Q: What does PET-MAD-S 1.6 (machine-learned potential) give for trigonal AlGa2N3 in P3m1, trigonal (+3% isotropic strain within the (0001) plane) (remark: without LO-TO splitting)?
A: The highest optical phonon frequency at Γ is 748 cm-1.

Q: What does PET-OMat-S (machine-learned potential) give for tetragonal BaO9Sr2Ti3 in P4/mmm, tetragonal (+3% axial strain in the [110] direction)?
A: The strain energy per atom is 8.948 meV atom⁻¹ and the applied uniaxial stress (σ > 0 for tension) is 7.546 GPa.

As measured, AlLaO3 (Pm-3m) has a volume of 11.08 Å³/atom (diffraction).
Q: What does CHGNet 0.3.0+D3(BJ) (machine-learned potential) give for cubic AlLaO3 in Pm-3m, cubic?
A: The V/N is 11 Å³ per atom.

Q: What does PBEsol give for TaBiV2O10 in P4?
A: The density is 5.815 g cm⁻³, the average distance from each atom to its closest neighbor is 1.771 Å, the length of lattice vector a is 6.792 Å, the cell length c is 4.035 Å and the average Bi-site bond length (6 nearest neighbors) is 2.078 Å.

As measured, NbO4Y (C2/c) has an optical gap of 4.4 eV (at an unstated temperature, from Tauc plots of transmittance, on a single crystal).
Task: estimate the PBE result for monoclinic NbO4Y in P21, monoclinic.
Answer: calculated energy gap 2.6 eV

Task: estimate the PBE+U result for Na2B2MnO6 in R-3.
Answer: length of lattice vector a 4.900 Å and cell length c 16.23 Å

Measurements on unstrained PbTiO3 (P4mm) find a volume of 12.63 Å³/atom (diffraction).
Task: estimate the SCAN result for tetragonal PbTiO3 in P4mm (+1.5% biaxial strain in the (001) plane).
Answer: V/N 13 Å³ per atom

Q: What does RPBE give for tetragonal Mn2Ni9Pt in P4/mmm, tetragonal?
A: The net magnetization is 1.0 μB per atom.

Q: What does PET-OMAD-S (machine-learned potential) give for orthorhombic Hf3O8Ti in Pmm2, orthorhombic?
A: The V/N is 11 Å³ per atom.

Task: estimate the PET-MAD-S 1.6 (machine-learned potential) result for wurtzite ZnS in P63mc (+1% biaxial strain in the (0001) plane).
Answer: softest optical mode frequency at q = 0 (negative if unstable) 69.62 cm-1

Q: What does PBE give for Sr2SnTiO6 in P4mm (on the lattice of Ba2SnTiO6)?
A: The static dielectric constant is 52.

Task: estimate the rev-vdW-DF2 result for orthorhombic Mo3Te8W in Pmm2, orthorhombic (+1.6% isotropic strain within the (010) plane).
Answer: length of lattice vector a 3.591 Å, length of lattice vector b 13.96 Å, cell length c 6.222 Å, density 7.947 g cm⁻³, average distance from each atom to its closest neighbor 2.743 Å and distance from molybdenum to the closest atom in its first coordination shell 2.742 Å

Task: estimate the PBE result for Y2ScAlO6 in P4/mmm.
Answer: electron effective mass 0.51 m0

Q: What does PBEsol give for cubic Mg2O6PbZr in Fm-3m, cubic?
A: The V/N is 14 Å³ per atom.

Task: estimate the PBE result for orthorhombic AuCoSn8 in C222, orthorhombic.
Answer: density 8.162 g cm⁻³, average distance from each atom to its closest neighbor 2.729 Å, length of lattice vector a 6.526 Å, length of lattice vector b 11.54 Å, cell length c 6.513 Å and average Co-site bond length (8 nearest neighbors) 2.710 Å

Q: What does optB86b-vdW give for orthorhombic AsNbPTa in Imm2, orthorhombic (-2.4% isotropic strain within the (010) plane)?
A: The V/N is 16 Å³ per atom.

Q: What does PBE+D3(BJ) give for BaPbO2 in R-3m?
A: The V/N is 25 Å³ per atom.

Task: estimate the PBE result for CsRbHfF6 in P3m1 (+3% uniaxial strain along [11-20], other dimensions held).
Answer: calculated direct gap Eg,dir 6.946 eV

In the lab, GeNi (Pnma) shows a volume of 13.40 Å³/atom (diffraction).
Task: estimate the PBE result for orthorhombic GeNi in Pnma, orthorhombic.
Answer: V/N 14 Å³ per atom

Task: estimate the MACE-MPA-0 (machine-learned potential) result for hexagonal Fe2Si in P63/mmc, hexagonal (P = 6 GPa).
Answer: V/N 11 Å³ per atom

In experiments on unstrained C (diamond, Fd-3m), the highest zone-centre phonon is 1332 cm⁻¹ (single crystal, T2g, Raman).
Task: estimate the LDA result for 3R graphite (C) (+2% isotropic strain within the (0001) plane) (remark: without LO-TO splitting).
Answer: highest optical phonon frequency at Γ 1481 cm-1

Task: estimate the LAK result for Ba4PdO6 in R-3c (+1.6% biaxial strain in the (10-10) plane) (remark: doubtful).
Answer: electron effective mass 2.38 m0

Task: estimate the LDA result for hexagonal MoSe4V in P-6m2, hexagonal.
Answer: net magnetization 0.1 μB per atom

Q: What does r²SCAN give for tetragonal CuF6NiV in P42nm, tetragonal?
A: The net magnetization is 0.5 μB per atom.

Q: What does LDA give for Fe in Im-3m (started as bcc) (remark: doubtful)?
A: The spin polarization near the Fermi level is 29.93 %.

Q: What does SevenNet-0 (machine-learned potential) give for monoclinic H2Na2OTe in Pm, monoclinic?
A: The shear modulus (VRH average) is 4.59 GPa and the Young's modulus E in the Hill approximation is 12.35 GPa.

Q: What does HSE06@PBE give for trigonal Mo2S3Se in P3m1, trigonal?
A: The calculated direct gap Eg,dir is 1.750 eV.

Q: What does LAK give for MgCdSn2O6 in R3 (remark: doubtful: it includes the strain energy of another functional's geometry)?
A: The formation energy is -2.1 eV/atom.

Task: estimate the PBEsol result for Y3Ag2AuMg3 in Amm2.
Answer: V/N 22 Å³ per atom

Experiment gives IrSi (Pnma) a volume of 13.99 Å³/atom (diffraction).
Q: What does SevenNet-0 (machine-learned potential) give for cubic IrSi in P213, cubic?
A: The V/N is 14 Å³ per atom.

Experimentally, W (Im-3m) has a C44 of 151.4 GPa (single crystal), a Poisson's ratio of 0.28 (polycrystal, 295 K), a longitudinal speed of sound of 5180 m/s, or 5.18 km/s (298 K, annealed), a transverse speed of sound of 2.88 km/s and a Debye temperature of 400 K (bcc).
Task: estimate the r²SCAN result for cubic W in Im-3m, cubic.
Answer: elastic stiffness coefficient c44 146.5 GPa, isotropic Poisson ratio (VRH) 0.294, longitudinal wave speed cL in a polycrystal 5.287 km s⁻¹, polycrystalline transverse sound velocity 2.856 km s⁻¹ and θD from the mean sound velocity 378.9 K

Q: What does PBEsol give for rhombohedral Hf2N5Ti3 in R-3m, rhombohedral (-1% axial strain in the [0001] direction)?
A: The V/N is 10 Å³ per atom.